DFT results

* CuCl2·2H2O in No. 53: r2SCAN+rVV10 linear pressure coefficient of Eg -72.6 meV/GPa, calculated band-gap deformation potential dE_g/d ln V 1.61 eV, calculated logarithmic volume derivative of the minimum direct bandgap 1.61 eV, log-log slope of magnetic moment versus volume 0.12, bulk modulus B 22.2 GPa
* CoNa2P2O7 in No. 136: HSE calculated minimum direct band gap 5.27 eV
* C11H10N2O2 in No. 9: r2SCAN+rVV10 energy above the hull (EAH) 258 meV per atom, cohesion energy 5.06 eV per atom, density 1.44 g/cm^3
* YTbSi2O7 in No. 5: r²SCAN hole mass 2° off [10−1] 1.8 m₀, mh* (∥ b) 4.9 m₀, hole mass 20° off [101] 5.0 m₀
* Re2N in No. 194: r²SCAN worst-axis ρ0λ 13.1 ×10⁻¹⁶ Ω m²
* Mo6WTa in No. 123: r²SCAN (remark: metallic, and in good metals electrons carry most of the heat) bulk-to-shear modulus ratio 2.15, P-wave velocity VP 5.98 km s⁻¹, speed of sound (transverse waves) 3.21 km s⁻¹, average elastic wave velocity vm 3.58 km s⁻¹, Debye temperature θD 424 K, minimum lattice thermal conductivity 1.1 W/m-K
* BeLiPO4 in No. 146: r²SCAN Bader volume averaged over Li sites 3.0 Å^3, Bader volume averaged over Be sites 1.4 Å^3, Bader volume averaged over P sites 2.7 Å^3, Bader volume averaged over O sites 15.1 Å^3
* Mg11Y in No. 141: r²SCAN Bader volume averaged over Y sites 24.8 Å^3, Bader volume averaged over Mg sites 19.9 Å^3
* CuSrBaGeSi2 in No. 69: r²SCAN Bader volume averaged over Ba sites 26.6 Å^3, Bader volume averaged over Sr sites 20.6 Å^3, Bader volume averaged over Cu sites 20.6 Å^3, Bader volume averaged over Ge sites 28.4 Å^3, Bader volume averaged over Si sites 25.3 Å^3
* TiYB4 in No. 191: r²SCAN interband ε2 at 0.5 eV 11, interband ε2 at 0.75 eV 2.7, interband ε2 at 1 eV 4.9, interband ε2 at 1.25 eV 9.5, interband ε2 at 1.5 eV 12, interband ε2 at 2 eV 14
* SnRh6Sc5 in No. 71: r²SCAN free-carrier plasma frequency 3.12 eV, Fermi velocity vF (rms) 3.82 ×10⁵ m/s, electrical resistivity times electron MFP 21.0 ×10⁻¹⁶ Ω m², lowest Drude plasma frequency 3.05 eV, plasma frequency along the direction where it is highest 3.16 eV, ρλ product along the best axis 19.7 ×10⁻¹⁶ Ω m²
* PtNi8W2 in No. 12: r²SCAN (remark: metallic, and in good metals electrons carry most of the heat) bulk-to-shear modulus ratio 2.45, P-wave velocity VP 5.40 km s⁻¹, speed of sound (transverse waves) 2.78 km s⁻¹, average elastic wave velocity vm 3.11 km s⁻¹, Debye temperature θD 407 K, minimum lattice thermal conductivity 1.2 W/m-K
* CsHgPaBr6 in P-31c: r2SCAN+rVV10 EFG Vzz (Cs) -1.65 ×10²¹ V/m², η of the EFG at Cs 0.00, abs(CQ) for Cs 0.137 MHz, highest nuclear quadrupole resonance frequency of cesium 0.029 MHz, EFG Vzz (Pa) 1.58 ×10²¹ V/m², η of the EFG at Pa 0.00
* Rb3TbHo2Se6 in C2/m: r2SCAN+rVV10 Ho–Se nearest-neighbor distance 2.86 Å, Tb–Se nearest-neighbor distance 2.88 Å, Rb–Se nearest-neighbor distance 3.39 Å
* Sc5ZnSe4 in No. 87: r²SCAN worst-axis ρ0λ 34.3 ×10⁻¹⁶ Ω m²
* AcCo4O8 in C2/m: r2SCAN+U conduction-band effective mass 8.60 m₀
* SnGe2F8 in No. 12: r2SCAN+rVV10 in-plane effective electron mass m*e,∥ 0.93 m₀, conduction-band density-of-states effective mass 4.2 m₀, 300 K effective density of conduction-band states NC 2.2e+20 cm^-3, energy separation between the two lowest conduction bands 2.19 eV, hole effective mass 2.7 m₀, effective mass of holes within the layers 2.5 m₀
* Bi2PtPd2 in No. 166: HSE calculated band gap Eg 0.0 eV
* AuRuBa2N in No. 123: r2SCAN+rVV10 D(EF) 0.39 per eV per atom
* C9H17B10NO in No. 2: r2SCAN+rVV10 energy above the hull (EAH) 239 meV per atom, cohesion energy 4.86 eV per atom, density 1.25 g/cm^3
* Mg4Y3Sr in No. 123: r²SCAN D(EF) 0.88 per eV per atom
* YI2Cl in No. 12: r2SCAN+rVV10 shifted to the HSE06 gap refractive index at 46° from [001] at a wavelength of 589 nm 1.97, index of refraction along b at a wavelength of 589 nm 1.99, principal refractive index at 589 nm (28° from a) 2.08
* C3H6O2 in No. 62: r2SCAN+rVV10 V/N 8 A^3/atom; vs experiment: volume = 8.74 Å³/atom (110 K, diffraction)
* Ag2BaGeSe4 in No. 23: r2SCAN+rVV10 shifted to the HSE06 gap long-wavelength refractive index 2.64, high-frequency dielectric constant ε∞ 6.98, optical constant n at 589 nm 2.92, optical birefringence (λ → ∞) 0.188, 589 nm birefringence 0.255, threshold energy for direct absorption of 1 per micrometer 2.24 eV